{"compound": "TiAuAl", "space_group": "P-6m2, #187", "method": "rSCAN", "ΔEf [eV atom⁻¹]": -0.50}
{"compound": "Ti4NiCu", "space_group": "P4/mmm, #123", "method": "HSE06", "ΔEf [eV atom⁻¹]": -0.19}
{"compound": "Os2Se5", "space_group": "C2/m, #12", "method": "LDA", "ΔEf [eV atom⁻¹]": 0.28}
{"compound": "In2GaN2As", "space_group": "P3m1, #156", "method": "LDA", "ΔEf [eV atom⁻¹]": -0.18}
{"compound": "Mg2TeSe", "space_group": "P4/mmm, #123", "system": "1/1 superlattice", "method": "MS-PBEl", "ΔEf [eV atom⁻¹]": -1.01}
{"compound": "CaV2O6", "space_group": "C2/m, #12", "method": "GGA-PBEsol", "ΔEf [eV atom⁻¹]": -2.66, "measured": "formation enthalpy = -2329 kJ/mol (298 K, Kubaschewski's thermochemical tables)"}
{"compound": "Pd6In3Tl2Ga", "space_group": "Cmmm, #65", "method": "r2SCAN+SOC", "ΔEf [eV atom⁻¹]": -0.40}
{"compound": "IrNi", "space_group": "R-3m", "method": "RPA@r2SCAN", "ΔEf [eV atom⁻¹]": 0.03}